Computed values

formula & space group & system & functional & remark & result & observed \\
\hline
rhombohedral silver bismuth selenide & R$\bar{3}$m, no. 166 & Se-site Sb, with 12.5% antimony & GGA-PBEsol & - & lattice constant a 4.147 Å; lattice constant c 19.42 Å; mean distance from the doped site to its 6 nearest neighbours 2.936 Å; change in volume per atom 1.408 % & - \\
Fe1 In2 Mn1 O6 & P$\bar{6}$m2, no. 187 & O-site Cl (next to 1 Fe and 3 In), with 16.7% chlorine & SCAN & not the ground state & net spin moment of the cell 9.237 μB; largest spin moment on one atom 4.196 μB & - \\
Cr2 Si6 Ti1(001) slab & C222, no. 21 & 6.3 Å slab & rVV10 & doubtful & density of states within about 0.2 eV of the Fermi level 0.789 states/eV per atom & - \\
LaFeNi4 & P-6m2 & - & GGA-PBE & - & density of states within about 0.4 eV of the Fermi level 1.084 states/eV per atom; spin polarisation near the Fermi level -53.39 %; largest spin moment on one atom 2.680 μB & LaFeNi4 (alloy, P6/mmm): ordered moment = 2.11 μB (for Fe, 20 K, neutron powder diffraction) \\
Fe1 Ni1 & R$\bar{3}$m, no. 166 & neutral Fe vacancy defect, 32-site supercell, μ_Ni at the Ni-rich limit & GGA-PBEsol & - & defect formation energy 1.9 eV & - \\
Mo1 Re1 S4 & Pmma, no. 51 & isolated sheet, 1L nanosheet & PBE+D3(BJ) & - & cleavage energy 0.6 J/m² & - \\
NbSSe & R3m & - & PBE+D3(BJ) & - & volume 20 Å³ per atom & - \\
2H-tungsten diselenide & P6$_{3}$/mmc, no. 194 & neutral W vacancy defect, simulation box of 24 atoms & GGA-PBE & doubtful: the moment doesn't fit the electron count, so bands are partly filled on this k-mesh & net spin moment of the cell 0.726 μB; largest spin moment on one atom 0.129 μB & - \\
Ag2 Al3(001) slab & C2/m, no. 12 & 5.0 Å slab & GGA-PBE & - & mean distance to the nearest neighbour 2.680 Å; distance between the film's outermost nuclei 3.380 Å; shortest distance between two atoms 2.666 Å & - \\
H4 Li2 Pt1 & I4/mmm, no. 139 & neutral Li vacancy defect, simulation box of 28 atoms & HSEsol & - & calculated widest gap near the Fermi level 2.655 eV; calculated gap between filled and empty levels 0.000 eV; net spin moment of the cell 0.977 μB; largest spin moment on one atom 0.149 μB & - \\
beta1-trinickel silicide(111) slab & - & 10.1 Å slab & GGA-PBEsol & - & density of states within about 0.2 eV of the Fermi level 0.961 states/eV per atom & - \\
Mg1 O3 Zn2 & Pmm2, no. 25 & O-site S (site 4 of 4), 1 in every 24 substituted & GGA-PBE & - & substitution energy 2.5 eV & - \\
La1 Ni1 Si1(110) slab & I4$_{1}$md, no. 109 & 5.8 Å slab & DFT-LDA & - & surface energy 1.4 J/m² & - \\
TiSiO4 & P321 & Ag substituting for Si, 1 in 6 & GGA-PBEsol & - & lattice constant a 5.322 Å; lattice constant c 9.427 Å; mean distance from the doped site to its 4 nearest neighbours 2.016 Å; change in volume per atom 2.721 % & - \\
C2 Nb1 V1(110) slab & P4/mmm, no. 123 & 6.5 Å slab & GGA-PBE & - & mean distance to the nearest neighbour 2.097 Å; distance between the film's outermost nuclei 4.493 Å; shortest distance between two atoms 1.976 Å & - \\
ordered CdSe$_{0.75}$S$_{0.25}$ & Pm$\bar{3}$m, no. 221 & Cd-site In (next to 6 Se), with 25% indium & r²SCAN & - & lattice constant a 5.668 Å; mean distance from the doped site to its 6 nearest neighbours 2.834 Å; change in volume per atom 1.668 % & - \\
KLaTiO4 & P4/nmm & (100) surface, 7.6 Å film & r²SCAN & - & ionization potential 4.8 eV & - \\
Mo1 Ta1 W1(100) slab & Fmm2, no. 42 & 6.4 Å slab & GGA-PBE & - & work function 4.0 eV & - \\
C1 Ge1 Si5 Sn1 & Cm, no. 8 & - & GFN1-xTB (tight binding) & - & volume 20 Å³ per atom & - \\
Co1 Fe1 Si4(11$\bar{2}$0) slab & R$\bar{3}$m, no. 166 & 3.8 Å slab & r²SCAN & doubtful & work function 4.8 eV & - \\
As1 Li1 N4 Na1 P1(100) slab & I$\bar{4}$, no. 82 & 4.9 Å slab & revPBE & - & ionization potential 4.1 eV & - \\
ordered MoSe$_{0.5}$Te$_{1.5}$ & P3m1, no. 156 & - & GGA-PBEsol & - & calculated widest gap near the Fermi level 0.286 eV; calculated gap between filled and empty levels 0.286 eV & - \\
Al1 As1 Ga1 N1 & P3m1, no. 156 & - & LAK & - & density of states within about 0.4 eV of the Fermi level 0.056 states/eV per atom & - \\
Ge1 Ni1 Pt1 Si1 & Pmn2$_{1}$, no. 31 & - & GGA-PBEsol & - & lattice constant a 3.496 Å; lattice constant b 5.514 Å; lattice constant c 5.843 Å; density 10.45 g/cm³; mean distance to the nearest neighbour 2.397 Å; shortest distance between two atoms 2.368 Å & - \\
Fe1 O3 Sc1 & R32, no. 155 & - & GGA-PBEsol & - & largest spin moment on one atom 3.453 μB & Fe1 O3 Sc1 (R3c): ordered moment = 3.71 μB (for Fe, roughly, at 5 K) \\
wurtzite gallium nitride & - & neutral Ga vacancy defect, simulation box of 36 atoms & GGA-PBE & - & mean outward shift of the defect site's first shell of neighbours 0.199 Å; largest shift of a host atom 0.228 Å & - \\
rhenium nitride tetrachloride & I4, no. 79 & Re-site Tc, 1 in every 4 substituted & rev-vdW-DF2 & doubtful & substitution energy 0.3 eV & - \\
N3 Ta1 W2(11$\bar{2}$0) slab & P$\bar{6}$m2, no. 187 & 7.3 Å slab & GGA-PBE & - & mean distance to the nearest neighbour 2.125 Å; distance between the film's outermost nuclei 5.715 Å; shortest distance between two atoms 2.048 Å & - \\
Co1 Mn2 Ni1 P2(010) slab & P2$_{1}$/m, no. 11 & 6.8 Å slab & r²SCAN & doubtful & work function 4.6 eV & - \\
lithium iodate(10$\bar{1}$0) slab & P6$_{3}$, no. 173 & 4.7 Å slab & GGA-PBEsol & - & ionization potential 6.3 eV & - \\
Al1 Mo1 Ru2(110) slab & Fm$\bar{3}$m, no. 225 & 6.4 Å slab & GGA-PBEsol & - & surface energy 2.5 J/m² & - \\
Zr5TiV2C4N4 & P2/m & - & GGA-PBE & - & density 6.532 g/cm³; mean distance to the nearest neighbour 2.203 Å; lattice constant a 5.509 Å; lattice constant b 3.183 Å; lattice constant c 10.46 Å; β of the conventional cell 100.1 ° & - \\